At the PBEsol level, rhombohedral C3Pb7Si4 (#160) shows a volume per atom of 23.7 Å³ per atom.

According to PBEsol, cubic IrTi2 (#227) has a volume per atom of 16.0 Å³ per atom.

At the MACE-MPA-0 (machine-learned potential) level, tetragonal AuCaGa6 (#123) ((001) plane strained biaxially by +1.5%) shows a volume per atom of 20.8 Å³ per atom.

At the LDA level, cubic Ta (tantalum metal) (#229) ((111) plane strained biaxially by +1%) shows a volume per atom of 17.3 Å³ per atom. Experiment gives unstrained Ta (Im-3m) a volume of 18.06 Å³/atom (diffraction).